Formula  Symmetry  Case  experiment  Method  Remark  Result
CuInO  Cmme, orthorhombic  -  -  BLYP  doubtful  DOS within ~0.2 eV of E_F 0.093 states/eV per atom
ClF4P  P4/nmm, tetragonal  -  -  PBE  doubtful  harmonic mean of the directional hole effective masses 4.481 m_0
GeSi7  R3m, rhombohedral  -  -  revTPSS  -  m_e* 0.26 m_0
BiBrCl5Cs2In  I4mm, tetragonal  -2.25% uniaxial strain along [001], other dimensions held  -  PBE0@PBE  -  computed band-gap energy 2.34 eV
NiSi4TaTi2  Pm, monoclinic  -  -  PET-OMat-S (machine-learned potential)  -  incompressibility 154 GPa
Mg6SeTe5  Cmmm  +0.8% biaxial strain in the (001) plane  -  r2SCAN  -  a 5.919 angstrom; b-axis lattice constant 17.79 angstrom; c 5.845 angstrom; mass per unit volume 4.656 g cm⁻³; avg. NN distance r_NN 2.869 angstrom; shortest Te–neighbor distance in the first coordination shell 2.923 angstrom
RuSi  P63/mmc, hexagonal  started as wurtzite  RuSi (phase not stated): formation enthalpy -84.098 kJ/mol  LDA  -  E_form 0.03 eV atom⁻¹
rutile O2Sn  -  -  volume 11.92 Å³/atom (diffraction)  PBE  -  V/N 12.5 Å³ per atom